Simulation summary

crystal & symmetry & case & measured & functional & remark & result \\
\hline
HfGeSi$_2$O$_8$ & Cmm2, orthorhombic & - & - & SevenNet-0+D3(BJ) (machine-learned potential) & - & heat of formation -2.60 eV atom⁻¹ \\
In2PAs & P-4m2 & +2% biaxial strain in the (100) plane & - & GFN1-xTB (tight binding) & without LO-TO splitting & highest-frequency Γ mode without LO–TO splitting 317 cm⁻¹ \\
HfMoN2 & P-6m2 & - & - & PBE & - & incompressibility 239 GPa \\
Pb$_4$SiC$_3$ & P3m1, trigonal & at 4 GPa & - & LDA & - & density of electronic states g(E) within roughly 0.2 eV on either side of the Fermi level 0.254 states/eV per atom \\
MoW$_3$S$_8$ & P$\bar{6}$m2, hexagonal & - & - & r2SCAN+D3(BJ)-ATM+SOC & - & heat of formation -1.00 eV atom⁻¹ \\
ZnSiN2 & R-3m & - & - & PBE & - & static ε$_r$ 53.8 \\
Zr$_2$LaNaO$_6$ & Imm2, orthorhombic & - & - & SevenNet-0 (machine-learned potential) & without LO-TO splitting & highest-frequency Γ mode without LO–TO splitting 748 cm⁻¹ \\
SnSi$_7$ & P$\bar{4}$3m, cubic & +1% biaxial strain in the (001) plane & - & PET-OMAD-S (machine-learned potential) & - & wavenumber of the lowest-lying optical phonon at the Brillouin zone centre (negative if imaginary) 85.07 cm⁻¹ \\
wurtzite indium monoarsenide & - & +2.4% biaxial strain in the (11-20) plane, other dimensions held & - & GFN1-xTB (tight binding) & - & strain energy 11.47 meV per atom; mean in-plane stress σ$_∥$ (positive = tensile) 2.574 GPa \\
Co$_5$Y & P6/mmm, hexagonal & - & ordered moment = 1.72 μB (for Co, polarized neutron diffraction) & LDA & doubtful: the smearing may have much effect on the result & largest atomic spin magnetic moment 1.397 μ_B \\
Ge$_5$Si & Imm2, orthorhombic & - & - & r2SCAN & without LO-TO splitting & highest-frequency Γ mode without LO–TO splitting 395 cm⁻¹ \\
Ti$_2$PbCaO$_6$ & Pmm2, orthorhombic & - & - & r2SCAN & doubtful & electron effective mass 0.93 m0 \\
GaScO$_3$ & P6$_3$/mmc, hexagonal & +2.4% biaxial strain in the (11-20) plane, other dimensions held & - & LDA & - & strain energy 17.16 meV per atom; mean in-plane stress σ$_∥$ (positive = tensile) 10.10 GPa \\
Pt2In3Ga & P-4m2 & -1% uniaxial strain along [100] & - & PBE & - & unit-cell edge length c 6.415 Å; volumetric mass density 10.40 g/cm^3; mean nearest-neighbor separation 2.732 Å; d$_{min}$(Pt–first shell) 2.697 Å; longest Pt bond length in the first coordination shell 2.807 Å; mean transverse normal strain 0.377 % \\
Al$_2$NbCs$_3$C$_3$ & P$\bar{6}$2m, hexagonal & +6.75% shear strain between [1-100] and [11-20] & - & SevenNet-l3i5 (machine-learned potential) & - & strain energy 10.72 meV per atom; shear stress σ$_s$ 2.257 GPa \\
NaFeF3 & Cmcm & no spin & NaFeF3 (Cmcm): volume = 11.95 Å³/atom (300 K, diffraction) & PBE & - & volume per atom 11.1 A^3/atom \\
Al$_2$BN$_3$ & P6$_3$mc, hexagonal & - & - & PBEsol & - & hole eff. mass (directional harmonic avg.) 0.790 m0 \\
GaIn$_3$P$_3$As & R3m, rhombohedral & -2% biaxial strain in the (0001) plane & - & MACE-MPA-0+D3(BJ) (machine-learned potential) & - & strain energy 8.650 meV per atom; mean in-plane stress σ$_∥$ (positive = tensile) -2.806 GPa \\
InSbPAs & Pmm2 & - & - & r2SCAN & doubtful: it relaxed to a cell whose proportions differ from the given one's by over 8% & volume per atom 24.1 A^3/atom \\
zinc-blende cadmium(II) telluride & F$\bar{4}$3m, cubic & -2.4% uniaxial strain along [111] & unstrained CdTe (F-43m): volume = 34.01 Å³/atom (diffraction) & PET-OMAD-S (machine-learned potential) & - & volume per atom 33.9 A^3/atom \\
BaSr2P2O8 & R-3m & +3% biaxial strain in the (0001) plane & - & HSE06@PBE & - & calculated smallest valence-to-conduction band gap at the same k-point 6.916 eV \\
AgNiLa & P$\bar{6}$2m, hexagonal & - & - & PBE & - & volumetric mass density 7.961 g/cm^3; mean nearest-neighbor separation 2.836 Å; cell length a 7.394 Å; unit-cell edge length c 4.037 Å; average of the 12 shortest interatomic distances from the Ag site 3.091 Å \\
ScYSi$_2$O$_7$ & C2, monoclinic & +1% biaxial strain in the (010) plane & - & GW (G0W0 from PBEsol) & - & calculated smallest valence-to-conduction band gap at the same k-point 7.380 eV \\
AlBN2 & P3m1 & - & - & PBE & - & volume per atom 8.4 A^3/atom \\
MnFe4Co3 & Pm & -1.5% uniaxial strain along [001] & - & PBEsol & - & volume per atom 11.0 A^3/atom \\
CdF2 & P42/mnm & - & CdF2 (Fm-3m): highest zone-centre phonon = 315 cm⁻¹ (300 K, Raman scattering) & PET-OMAD-S (machine-learned potential) & without LO-TO splitting & highest-frequency Γ mode without LO–TO splitting 449 cm⁻¹ \\
SnGeO$_4$ & F$\bar{4}$3m, cubic & - & - & PBE & - & heat of formation -1.35 eV atom⁻¹ \\
rutile MoO2 & P42/mnm & - & - & LDA & - & magnetic moment 0.45 μB/atom \\
dibismuth triselenide & - & nanosheet & - & PBEsol & - & cell length a 4.106 Å; lattice constant b 10.07 Å; mean nearest-neighbor separation 2.773 Å; thickness d from the bottommost to the topmost atom 6.200 Å; d$_{min}$(Bi–first shell) 2.708 Å; longest Bi bond length in the first coordination shell 3.152 Å \\
PtCo2Al6 & Immm & - & - & PBEsol & - & heat of formation -0.46 eV atom⁻¹ \\
Pd$_2$GeSi & P2$_1$/m, monoclinic & - & - & r2SCAN & doubtful: it includes the strain energy of another functional's geometry & heat of formation -0.47 eV atom⁻¹ \\
Nb$_3$Ba$_2$KO$_9$ & P$\bar{3}$m1, trigonal & - & - & PBEsol & - & volume per atom 13.2 A^3/atom \\